Computed values

| crystal | space group | system | method | volume [Å³ per atom] | expt. |
|---|---|---|---|---|---|
| Al4B4Sb5As3 | P3m1 | - | DFT (PBE) | 21.8 | - |
| rhombohedral Sc3PTe7 | R3m, no. 160 | external pressure of 4 GPa | PET-MAD-S 1.6 (machine-learned potential) | 28.8 | - |
| rhombohedral AgTaP2 | R-3m, no. 166 | external pressure of 2.5 GPa | SevenNet-0 (machine-learned potential) | 17.6 | - |
| trigonal TaSnPtS6 | P3m1, no. 156 | external pressure of 3 GPa | rev-vdW-DF2 | 19.1 | - |
| PbSb2O6-type strontium metaantimonate | - | -1.5% equibiaxial strain in (0001) | PBE+D3(BJ) | 14.8 | unstrained SrSb2O6 (P-31m): volume = 14.35 Å³/atom (294 K, diffraction) |
| 2H delafossite AuAlO2 | - | - | PET-OMAD-S (machine-learned potential) | 11.1 | - |
| orthorhombic InAlPSb | Pmm2, no. 25 | uniaxial strain ∥ [001]: +2.4% | PBEsol+D3(BJ) | 26.3 | - |
| tetragonal niobium dioxide bromide | P4/mmm, no. 123 | - | MACE-MPA-0 (machine-learned potential) | 20.5 | - |